Simulation summary

TiSiO4 in P2_1/c, monoclinic
functional: GGA-PBEsol
hole effective mass (harmonic mean over directions): 1.694 m0

2H-WSe2, [1-100]–[0001] shear strain: +1.5%
functional: r2SCAN meta-GGA
hole effective mass (harmonic mean over directions): 0.774 m0
measured: WSe2 (2H (Bernal-stacked) bilayer, P63/mmc): hole mass 0.38 m_e (few layers, 2 layers, scanning SET compressibility)

Sn5Ge3O8 in Cm
functional: rev-vdW-DF2
remark: doubtful: the cell's symmetry or starting geometry may have kept it from a lower structure
hole effective mass (harmonic mean over directions): 1.107 m0

HfZrSnO6 in P3m1, trigonal, at 15 GPa
functional: r2SCAN+rVV10
hole effective mass (harmonic mean over directions): 0.956 m0

LiBiHf2O6 in I-42m, tetragonal, at 16 GPa
functional: GGA-PBEsol
remark: doubtful
hole effective mass (harmonic mean over directions): 0.922 m0

Ge4SSe2Te in Pm, monoclinic, +1% isotropic strain within the (001) plane
functional: GGA-PBEsol
hole effective mass (harmonic mean over directions): 0.378 m0

K2MgSiO4 in F-43m, cubic
functional: GGA-PBE
remark: doubtful
hole effective mass (harmonic mean over directions): 2.048 m0

GeSi5N8 in Pm, monoclinic
functional: GGA-PBEsol
hole effective mass (harmonic mean over directions): 1.068 m0

LuOBiS2 in P4/nmm, on the lattice of LaOBiS2
functional: PBE+D3(BJ)-ATM
hole effective mass (harmonic mean over directions): 0.283 m0

MgZnSe2 in P3m1, trigonal
functional: DFT-LDA
hole effective mass (harmonic mean over directions): 0.330 m0
polycrystalline shear modulus in the Voigt-Reuss-Hill approximation: 20.19 GPa
E_Hill: 54.44 GPa
elastic constant C11: 88.75 GPa
elastic constant C12: 47.29 GPa

high-temperature clinoenstatite (MgSiO3) in C2/c, +1.5% biaxial strain in the (001) plane
functional: GGA-PBE
hole effective mass (harmonic mean over directions): 3.605 m0
strain energy per atom: 2.641 meV atom⁻¹
half-trace of the in-plane stress tensor (compression negative): 2.487 GPa

Zr2N2O in I4/mmm, tetragonal
functional: optB86b-vdW
remark: doubtful
hole effective mass (harmonic mean over directions): 0.666 m0

Mg2SnSiN4 in Ama2, orthorhombic
functional: GGA-PBEsol
hole effective mass (harmonic mean over directions): 1.129 m0
total energy with respect to the I-4-ordered phase: 62.61 meV atom⁻¹

PbSnO2 in Pma2, orthorhombic
functional: rev-vdW-DF2
hole effective mass (harmonic mean over directions): 1.247 m0

Al2Ga2P3As in Pm, -0.8% uniaxial strain along [100]
functional: DFT-LDA
hole effective mass (harmonic mean over directions): 0.301 m0
strain energy per atom: 0.680 meV atom⁻¹
uniaxial stress (+ tensile, − compressive): -1.313 GPa

Ge3Si5 in Cm
functional: GGA-PBE
hole effective mass (harmonic mean over directions): 0.168 m0

ScInAlN3 in Cm
functional: GGA-PBEsol
remark: doubtful
hole effective mass (harmonic mean over directions): 1.292 m0

YScAl2N4 in Pmm2, orthorhombic, -2% isotropic strain within the (001) plane
functional: GGA-PBE
hole effective mass (harmonic mean over directions): 0.427 m0
strain energy per atom: 12.64 meV atom⁻¹
half-trace of the in-plane stress tensor (compression negative): -9.351 GPa

SnO, atomically thin sheet
functional: LDA (VWN)
remark: doubtful
hole effective mass (harmonic mean over directions): 5.135 m0

MgZr2O5 in Cmcm, orthorhombic, +1.5% isotropic strain within the (001) plane
functional: PBE+D2
remark: doubtful
hole effective mass (harmonic mean over directions): 1.088 m0

niningerite (MgS), +2% isotropic strain within the (001) plane
functional: DFT-LDA
hole effective mass (harmonic mean over directions): 0.474 m0
strain energy per atom: 7.189 meV atom⁻¹
half-trace of the in-plane stress tensor (compression negative): 3.258 GPa

SiPCl in P1, triclinic, +1.6% strain applied along the [001] axis
functional: PBEsol+D3(BJ)
hole effective mass (harmonic mean over directions): 0.369 m0

CdZnW2O8 in P2, monoclinic
functional: GGA-PBE
remark: doubtful
hole effective mass (harmonic mean over directions): 1.232 m0

NaNbO3 in R3c, rhombohedral, -1.5% strain applied along the [0001] axis
functional: optB86b-vdW
remark: doubtful
hole effective mass (harmonic mean over directions): 3.106 m0